Simulation summary

We ran HSE06 on CaB2O4-I and found that its calculated energy gap is 7.02 eV. When ZnAg2SiTe4 in I-4, No. 82 is calculated with HSE06+D3, the calculated energy gap is 1.73 eV. When GeS2 in Pmc21, No. 26 is calculated with DD-r2SCANH with spin-orbit coupling, the calculated energy gap is 2.95 eV. Measurements on GeS2 (phase not stated) find a band gap of 3.4 eV. When AlSb in P63mc is calculated with DD-RSH-CAM with spin-orbit coupling, the calculated energy gap is 1.55 eV. Experimentally, AlSb (F-43m) has a band gap of 1.63 eV (300 K, bulk). We ran HSE06 on GeO2 in Pbcn, No. 60 and found that its calculated energy gap is 4.07 eV. When GeO2 (rutile, P42/mnm) is measured, the band gap is 4.68 eV. We ran HSE06 on tetradymite-type Sb2Te2Se in R-3m (remark: without spin-orbit coupling) and found that its calculated energy gap is 0.36 eV. As measured, Sb2Te2Se (R-3m) has a band gap of 0.34 eV (296 K, optical transmission). We ran r²SCAN on Mo2NbTiN2 in P4mm, No. 99 and found that its calculated energy gap is 0.00 eV. When PtRuP6 in Pn-3, No. 201 is calculated with HSE06, the calculated energy gap is 0.10 eV. We ran HSE06 on Cu2Te in P-3m1, No. 164 and found that its calculated energy gap is 0.00 eV. Measurements on Cu2Te (phase not stated) find an optical gap of 1.08 eV. We ran r²SCAN on TlZn10Hg in I41/amd, No. 141 and found that its calculated energy gap is 0.00 eV. When Zr2CaO2N2 in R-3m, No. 166 is calculated with HSE06, the calculated energy gap is 2.78 eV. We ran r2SCAN+rVV10 on PtBaP2O7 in C2/m, No. 12 and found that its calculated energy gap is 2.59 eV. We ran r²SCAN on ZrNb4 in C2/m and found that its calculated energy gap is 0.00 eV. We ran r²SCAN on HfZr2C2 in P-3m1 and found that its calculated energy gap is 0.00 eV. We ran HSE06 on tetragonal InTlSe2 in I4/mcm, No. 140 and found that its calculated energy gap is 1.10 eV. Experiment gives it a band gap of 1.2 eV (indirect). We ran HSE06 on CaGeB2O6 in R-3, No. 148 and found that its calculated energy gap is 6.70 eV. We ran r2SCAN+U on PbCu6O8 in Fm-3m and found that its calculated energy gap is 0.94 eV. We ran GW (G0W0@r2SCAN) on SmRhS3 in Pnma (start: r²SCAN) (remark: 4f levels left out) and found that its calculated energy gap is 1.40 eV. When ZnSi7As2 in I-4m2, No. 119 is calculated with HSE06, the calculated energy gap is 0.73 eV. When Al6Au2Pt in Immm, No. 71 is calculated with r²SCAN, the calculated energy gap is 0.00 eV. When InMoTe3 in Pm is calculated with HSE06, the calculated energy gap is 1.05 eV. We ran HSE06 on Ru2CaO6 in P-31m, No. 162 and found that its calculated energy gap is 2.36 eV. We ran HSE06 on CaGeO3 in R-3 and found that its calculated energy gap is 5.74 eV. We ran HSE06 with spin-orbit coupling on YAl3(BO3)3(OH)3 in R3 and found that its calculated energy gap is 7.57 eV.